Calculated properties

SrPaCl$_6$ (space group C2/m) was studied in r2SCAN+rVV10, where its average volume per atom equals 31.5 Å³/atom. Nd2WC2 (space group P42/mnm) was studied in r2SCAN meta-GGA, where its average volume per atom equals 17.6 Å³/atom. MnPtCuGa (space group F$\bar{4}$3m) was studied in r2SCAN meta-GGA, where its average volume per atom equals 13.8 Å³/atom. Mn$_2$Fe (space group I4/mmm) was studied in r2SCAN meta-GGA, where its average volume per atom equals 13.0 Å³/atom. WCo$_2$Ni (space group I4/mmm) was studied in r2SCAN meta-GGA, where its average volume per atom equals 11.7 Å³/atom. Within r2SCAN meta-GGA, Zr3AuO (space group Cmcm) is found to have an average volume per atom of 17.5 Å³/atom. Within r2SCAN meta-GGA, Ti$_4$NiZn (space group P4/mmm) is found to have an average volume per atom of 15.2 Å³/atom. Within r2SCAN+rVV10, C$_8$H$_{10}$N$_{16}$O$_5$ (space group C2/c) is found to have an average volume per atom of 9.0 Å³/atom. Hf6FePt2 (space group Amm2) was studied in r2SCAN meta-GGA, where its average volume per atom equals 19.0 Å³/atom. VRhGa2 (space group Fm-3m) was studied in r2SCAN meta-GGA, where its average volume per atom equals 14.0 Å³/atom. Within r2SCAN meta-GGA, La$_3$Cu$_2$Zn$_4$ (space group C2/m) is found to have an average volume per atom of 21.8 Å³/atom. Within r2SCAN meta-GGA, Zr$_2$Ti$_3$Bi$_2$ (space group C2/m) is found to have an average volume per atom of 21.8 Å³/atom. Within r2SCAN meta-GGA, Ag5BiS6 (space group C2/m) is found to have an average volume per atom of 20.3 Å³/atom. Ti$_2$NbFe (space group P4/mmm) was studied in r2SCAN meta-GGA, where its average volume per atom equals 15.4 Å³/atom. Within r2SCAN+U, SrNp4O12 (space group C2/m) is found to have an average volume per atom of 17.2 Å³/atom. Within r2SCAN meta-GGA, La$_4$NiIr (space group C2/m) is found to have an average volume per atom of 32.2 Å³/atom. RhTe$_6$Br$_3$ (space group R$\bar{3}$c) was studied in r2SCAN+rVV10, where its average volume per atom equals 30.9 Å³/atom. Within r2SCAN meta-GGA, Ti$_2$PdPtGe$_2$ (space group Pm) is found to have an average volume per atom of 17.4 Å³/atom. BaScMgPt$_2$ (space group I$\bar{4}$m2) was studied in r2SCAN meta-GGA, where its average volume per atom equals 23.5 Å³/atom. VAl$_{12}$ (space group Im$\bar{3}$) was studied in r2SCAN meta-GGA, where its average volume per atom equals 16.4 Å³/atom. Within r2SCAN meta-GGA, Y$_2$NiS (space group Cmcm) is found to have an average volume per atom of 20.9 Å³/atom. Ag$_2$CuSn (space group P4/mmm) was studied in r2SCAN meta-GGA, where its average volume per atom equals 17.3 Å³/atom. La2Ni4Ge3P (space group P4mm) was studied in r2SCAN meta-GGA, where its average volume per atom equals 16.8 Å³/atom. Within r2SCAN meta-GGA, MoRuSi (space group Pnma) is found to have an average volume per atom of 13.9 Å³/atom. Within r2SCAN meta-GGA, ScZrIn$_2$ (space group P4/mmm) is found to have an average volume per atom of 22.1 Å³/atom. SrMgSb$_2$ (space group Pnma) was studied in r2SCAN+rVV10, where its average volume per atom equals 29.8 Å³/atom. CaWN$_3$ (space group C2/m) was studied in r2SCAN meta-GGA, where its average volume per atom equals 14.5 Å³/atom. Within r2SCAN meta-GGA, YbMgPd (space group Pnma) is found to have an average volume per atom of 21.5 Å³/atom. When YbMgPd (Pnma) is measured, the volume is 21.93 Å³/atom (diffraction). BaO$_2$ (space group P2$_1$/c) was studied in r2SCAN meta-GGA, where its average volume per atom equals 17.6 Å³/atom. When BaO2 (I4/mmm) is measured, the volume is 16.33 Å³/atom (diffraction). Within r2SCAN+rVV10, C$_{18}$H$_{34}$N$_4$O$_{10}$U (space group P$\bar{1}$) is found to have an average volume per atom of 8.8 Å³/atom. HfPd$_6$Pt (space group P4/mmm) was studied in r2SCAN meta-GGA, where its average volume per atom equals 15.4 Å³/atom. Ag$_7$SbTe$_6$ (space group R3) was studied in r2SCAN+rVV10, where its average volume per atom equals 26.1 Å³/atom.